Calculated properties

Crystal	Space group	System	experimental value	Functional	Remark	Result
Cu₇Ge₃Ni₂P₁₀	P1	spin-unpolarized	-	r²SCAN+rVV10	-	average volume per atom 15.6 Å^3/atom
AlH₅Mg	P2₁/c	-	-	DFT-HSE06	-	theoretical E_gap 3.74 eV
AlCdF₇Sr	P2₁/c	-	-	DFT-r2SCAN	-	theoretical E_gap 5.61 eV
CaNi₂	I4₁/amd	-	-	DFT-r2SCAN	-	largest atom-resolved magnetic moment 0.43 μ_B; spontaneous magnetization 0.14 T; spin polarization ratio at the Fermi energy (absolute value) 53 %; ferromagnetic stabilization energy relative to the lowest competing magnetic order 5.8 meV per magnetic atom
O₇SSrTa	C2/m	-	-	DFT-r2SCAN	-	average volume per atom 12.8 Å^3/atom
zinc-blende MnSe	F-43m	-	volume 24.64 Å³/atom (diffraction)	r²SCAN+rVV10	-	average volume per atom 24.5 Å^3/atom
ClO₄PSn₂	Ama2	-	volume 17.37 Å³/atom (diffraction)	r²SCAN+rVV10	-	average volume per atom 17.3 Å^3/atom
LuTaRu4Sn2	P4/mmm	(113) surface	-	DFT-r2SCAN	-	work function Φ 4.16 eV
BiCo₅Ti	P4/mmm	-	-	DFT-r2SCAN	-	theoretical E_gap 0.00 eV
Nb₄Te₈Ti	P6₃/mmc	-	-	r²SCAN+rVV10	the magnetic order is undecided	largest atom-resolved magnetic moment 0.84 μ_B; spontaneous magnetization 0.00 T; spin polarization ratio at the Fermi energy (absolute value) 0.00 %
HgMnTe	P4/nmm	-	-	r²SCAN+rVV10	-	E_f -0.32 eV per atom
V3W5Cu2	P-1	-	-	DFT-r2SCAN	the magnetic order is undecided	largest atom-resolved magnetic moment 1.28 μ_B
Ti2Mn3Al	P63/mmc	(11-22) surface, no spin	-	DFT-PBEsol	-	surface energy 2.81 J m⁻²
IrO₆YZr	P2/c	-	-	DFT-r2SCAN	-	theoretical Eg (direct) 0.29 eV
BeMn₆Nb₆Si₅	P6̄2m	double counting: fixed, bands: r2scan, kelvin: 600	-	r²SCAN+DMFT at 600 K with a fixed double counting	-	minimum of the magnetic-ion character at the VBM and at the CBM (DMFT, 0 if gapless or if the gap is set by a wide band) 0.00 %
Rb2BaI4	I-42d	-	-	DFT-r2SCAN	-	theoretical E_gap 4.45 eV